[RPBE] BaEr2ZnO5 (Pnma, #62): clamped-ion dielectric permittivity ε(∞) = 4.47
[HSE06] ferrous bromide (P-3m1, #164), geometry optimized at the r²SCAN-D4 level (remark: on the structure from r²SCAN+D4): clamped-ion dielectric permittivity ε(∞) = 3.91
[LDA] alpha-BiB3O6 (C2): clamped-ion dielectric permittivity ε(∞) = 3.73 [expt.: electronic permittivity = 2.9 (monoclinic, single crystal, along b, 300 K, polarized IR reflectivity)]
[HSE06+D3] BiTaO4 (Pnna): clamped-ion dielectric permittivity ε(∞) = 5.05